Simulation summary

PBEsol gives K₂O (dipotassium monoxide) [P4₂/mnm] a computed smallest direct gap of 0.676 eV. HSE06 gives Mg₂SeTe₅Zn₄ [P3m1] a computed smallest direct gap of 1.677 eV and a hole mass (harmonic mean over directions) of 0.335 m_e. LDA predicts that SnS3 [P21/m] (at 1.5 GPa) has a computed smallest direct gap of 0.271 eV. r2SCAN gives Br₃F [Cmc2₁] a computed smallest direct gap of 2.067 eV. r2SCAN+D3(BJ) gives SiH₃F (monofluorosilane) [P2₁/c] a computed smallest direct gap of 6.650 eV. B1WC gives CBr₃F (fluorotribromomethane) [Pnma] (pressure: 6 GPa) a computed smallest direct gap of 4.621 eV. HSE06 gives STe₂Zn₃ [P3m1] (+0.5% strain applied along the [1-100] axis) a computed smallest direct gap of 1.199 eV, a hole mass (harmonic mean over directions) of 0.338 m_e, an energy relative to the unstrained cell of 0.111 meV/atom and a uniaxial stress, positive in tension of 0.332 GPa. HSEsol gives spinel magnesium orthogermanate a computed smallest direct gap of 5.350 eV and a hole mass (harmonic mean over directions) of 0.917 m_e. In experiments on Mg2GeO4 (spinel, Fd-3m), the optical gap is 5.1 eV (film, spectroscopic ellipsometry). r2SCAN predicts that BiMoN₃ [Ama2] (uniaxial [100] strain of +2%, laterally clamped) has a computed smallest direct gap of 1.290 eV. DD-RSH-CAM predicts that C₅H₈NO₃PS [P2₁/c] has a computed smallest direct gap of 5.809 eV. DD-RSH-CAM predicts that K2Ti4O9 [C2/m] (-2.4% uniaxial strain along [010]) has a computed smallest direct gap of 6.781 eV. In experiments on unstrained K2Ti4O9 (C2/m), the band gap is 3.54 eV (optical absorption edge). evGW@r2SCAN gives Ge₂H₂S₃ [R-3] (biaxially strained by +0.75% in the (0001) plane) a computed smallest direct gap of 5.369 eV. HSE06 gives wurtzite boron monophosphide ([1-100]–[11-20] shear strain: +2.25%) a computed smallest direct gap of 3.359 eV, a hole mass (harmonic mean over directions) of 0.340 m_e, an energy relative to the unstrained cell of 3.415 meV/atom and a shear stress of 4.219 GPa. As measured, BP (F-43m) has a smallest direct gap of 4.25 eV (film, photo- and electroreflectance). r2SCAN+D3(BJ) predicts that S (elemental sulfur) [Cmcm] (pressure: 3 GPa) has a computed smallest direct gap of 1.155 eV. M11-L gives BrClH₄Hg₂N₂ [Pmm2] a computed smallest direct gap of 2.891 eV. DSH predicts that CdGe₂I₂O₂ [C2/m] has a computed smallest direct gap of 3.369 eV.